| Formula | Symmetry | System | Method | Remark | Result | experiment |
|---|---|---|---|---|---|---|
| InTe | Fm-3m | (001) surface, 15.4 Å film | GGA-PBE | - | vacuum work function 4.30 eV | - |
| Y4InAlN6 | P3m1 | C substituting for N (site 3 of 6), 5.56% C | GGA-PBEsol | - | calculated largest eigenvalue gap in the neighborhood of the Fermi level 0.571 eV; calculated occupied-unoccupied gap 0.000 eV | - |
| MgSi2 | R-3m | neutral O interstitial, 48-atom cell | revPBE+D3(BJ) | - | mean density of states in a window of roughly ±0.4 eV centred on EF 0.210 states/eV per atom | - |
| Mo5B2Si | No. 69 | Ge atom occupying a Si lattice site (Ge_Si), 1 in 4 | GGA-PBE | - | mean density of states in a window of roughly ±0.4 eV centred on EF 0.615 states/eV per atom | - |
| GaAl5N3P3 | Cm | Sc substituting for Al (site 1 of 5), 1 in 15 | PET-OMAD-S (machine-learned potential) | - | ΔE_sub -1.08 eV | - |
| (100)-oriented ordered MgSn0.5Si0.5N2 surface | No. 82 | 11.8 Å film | HSE | - | ionisation energy 5.71 eV | - |
| (001)-oriented scheelite ZrGeO4 surface | - | 5.3 Å film | HSE06@PBE | - | calculated smallest direct gap 5.463 eV | - |
| (11-20)-oriented ordered Hf0.75Zr0.25 surface | No. 187 | 6.4 Å film | PET-OMat-S (machine-learned potential) | - | surface energy 1.80 J/m² | - |
| 1T-HfS2 | No. 164 | Te atom occupying a S lattice site (Te_S), 1 in 18 | rev-vdW-DF2 | - | ΔE_sub 1.56 eV | - |
| Co2FeAl | Fm-3m | Ga substituting for Fe, 1 in 8 | GGA-PBEsol | - | mean density of states in a window of roughly ±0.4 eV centred on EF 0.450 states/eV per atom; total magnetic moment per cell 34.87 μ_B; maximum local spin moment 2.707 μ_B | - |
| InCu3O2 | R-3m | F substituting for O, 1 in 8 | GGA-PBEsol | - | ΔE_sub -0.38 eV | - |
| Sc3V3Tl2C2 | No. 115 | Au atom occupying a Tl lattice site (Au_Tl) (next to 8 Sc and 4 V), 25% Au | GGA-PBE | - | mean density of states in a window of roughly ±0.4 eV centred on EF 0.630 states/eV per atom; spin polarization P close to the Fermi level 9.07 %; total magnetic moment per cell 6.341 μ_B; maximum local spin moment 1.032 μ_B | - |
| tetragonal zircon BiVO4 | I41/amd | - | GGA-PBEsol | - | static relative permittivity 35.3 | BiVO4 (monoclinic scheelite): static permittivity = 68 (ceramic, at microwave frequency) |
| HfNbCN | No. 160 | neutral Nb-on-Hf antisite defect (Nb_Hf), 28-atom cell, from the pure elements | MACE-MPA-0 (machine-learned potential) | - | defect formation enthalpy ΔHf 1.33 eV | - |
| Mg2ZnCl6 | - | 2D slab | GGA-PBE | - | conduction band minimum below the vacuum level 3.22 eV | - |
| Li | Fm-3m | - | GGA-PBEsol | - | volume per atom 20.2 Å^3/atom | volume = 21.35 Å³/atom (diffraction) |
| CuInSTe | No. 160 | Pt atom occupying a Cu lattice site (Pt_Cu), 1 in 7 | r²SCAN | - | ΔE_sub 0.64 eV | - |
| ordered KTa0.5Nb0.5O3 | No. 225 | - | SevenNet-l3i5+D3(BJ) (machine-learned potential) | - | volume per atom 13.0 Å^3/atom | - |
| TiSnS2Se2 | No. 156 | neutral Sn-on-Ti antisite defect (Sn_Ti), 24-atom cell | PBE+D3(BJ) | - | mean density of states in a window of roughly ±0.4 eV centred on EF 0.163 states/eV per atom | - |
| ordered CaCd3Si0.5Ge0.5 | No. 99 | - | PET-MAD-S 1.6 (machine-learned potential) | doubtful: the cell and its end members may not have kept one structure | alloy formation enthalpy from the P4/nmm parent compounds CaCd3Si and CaCd3Ge 0.894 meV per atom | - |
| La2NiSnO6 | No. 14 | - | GGA-PBE | doubtful | harmonic mean of the directional hole effective masses 1.159 m_0 | - |
| (100)-oriented CoAuSi2 surface | No. 31 | 3.5 Å film | GGA-PBE | - | mean density of states in a window of roughly ±0.2 eV centred on EF 0.391 states/eV per atom | - |
| LiCl | No. 139 | - | GW (G0W0@PBEsol) | - | calculated bandgap 8.50 eV | LiCl (rock salt, Fm-3m): band gap = 9.4 eV (mostly low-temperature values) |
| AgTcO4 | No. 88 | - | GGA-PBE | doubtful: it includes the strain energy of another functional's geometry | formation energy from the elements -1.05 eV per atom | - |